DFT results

SevenNet-0 (machine-learned potential) run on Rh2NiCu2Al5 (C2/m), +1.6% uniaxial strain along [010], other dimensions held finished: energy relative to the unstrained cell = 2.086 meV/atom, uniaxial stress, positive in tension = 2.903 GPa
HSE03 run on CuNbO3 (R-3c) finished: calculated band gap = 1.08 eV; vs lab value: CuNbO3 (C2/m): band gap = 1.89 eV (powder, diffuse reflectance)
PBE+SOC run on MgCdZn2S4 (Pm) finished: calculated band gap = 1.88 eV
GLLB-SC run on MgZnGe2O6 (R3), at p = 6 GPa finished: calculated band gap = 5.63 eV